Simulation summary

HgAs2O6 (P-31m), (0001) in-plane biaxial strain of +1.5%; PBE; volume per atom: 12.4 Å3/atom [measured: unstrained HgAs2O6 (P-31m): volume 11.28 Å³/atom (293 K, diffraction)]
ordered Ge0.4Si0.6 (R3m); GFN1-xTB (tight binding); volume per atom: 22.8 Å3/atom
B5AlSb6 (Cm); PBEsol; volume per atom: 19.6 Å3/atom
ordered Mg0.5Zn0.5O (P3m1), uniaxial strain ε = +1.2% along [0001]; rev-vdW-DF2; volume per atom: 12.4 Å3/atom
cubic SrRuO3 (Pm-3m); LDA (remark: not the ground state; doubtful); volume per atom: 11.7 Å3/atom [measured: SrRuO3 (Pnma): volume 12.08 Å³/atom (diffraction)]
Cu8O2SeS (F-43m), (001) in-plane biaxial strain of -2%; PBEsol; volume per atom: 16.3 Å3/atom
MgZn2O3 (Cm), (100) in-plane biaxial strain of +2.4%; PBEsol; volume per atom: 12.1 Å3/atom
rutile HfO2 (P42/mnm); PBE (remark: doubtful); volume per atom: 12.9 Å3/atom [measured: HfO2 (P21/c): volume 11.53 Å³/atom (diffraction)]
Ba2BiTaO6 (I4/m); CHGNet 0.3.0 (machine-learned potential); volume per atom: 16.3 Å3/atom
MgSiO3 (C2/m), (001) in-plane biaxial strain of +1.5%; PET-MAD-S 1.6 (machine-learned potential); volume per atom: 10.2 Å3/atom [measured: unstrained MgSiO3 (Pbca): volume 10.39 Å³/atom (diffraction)]
ScVZn2 (P4/mmm), collinear AFM, moments changing sign from one (110) plane to the next; PBEsol; volume per atom: 15.6 Å3/atom
TiNbN2 (P4/mmm), uniaxial strain ε = -0.5% along [110]; PET-MAD-S 1.6 (machine-learned potential); volume per atom: 10.2 Å3/atom
Ti2P4Se (P-6m2); PW91; volume per atom: 23.2 Å3/atom
Cr3PtN (Pm-3m), +1.2% biaxial strain in the (111) plane; MACE-MPA-0 (machine-learned potential); volume per atom: 11.4 Å3/atom
In6BAs7 (R3m); PBEsol+D3; volume per atom: 26.2 Å3/atom
Mn3Ni9Ga4 (P4/mmm), (001) in-plane biaxial strain of +0.8%; PET-OMat-S (machine-learned potential); volume per atom: 11.9 Å3/atom
B2 MnAu (Pm-3m), (111) in-plane biaxial strain of -3%; SevenNet-l3i5 (machine-learned potential); volume per atom: 16.4 Å3/atom
rock-salt VN; PBEsol; volume per atom: 8.4 Å3/atom [measured: volume 8.77 Å³/atom (diffraction)]
CeYCo6B4 (P6/mmm), (0001) in-plane biaxial strain of +1.5%; r2SCAN; volume per atom: 10.9 Å3/atom
L10 FePt (P4/mmm); MEAM (force field); volume per atom: 13.3 Å3/atom [measured: volume 13.70 Å³/atom (diffraction)]
YLuCl6 (C2), uniaxial strain ε = +1% along [100]; PBE+D3(BJ); volume per atom: 29.6 Å3/atom
NaTl-type LiZn (Fd-3m); r2SCAN; volume per atom: 14.2 Å3/atom [measured: volume 15.14 Å³/atom (diffraction)]
HfMoC (P31m); PET-MAD-S 1.6 (machine-learned potential); volume per atom: 14.1 Å3/atom
C14 Laves phase TiFe2 (P63/mmc); EAM (force field); volume per atom: 13.3 Å3/atom [measured: volume 12.89 Å³/atom (diffraction)]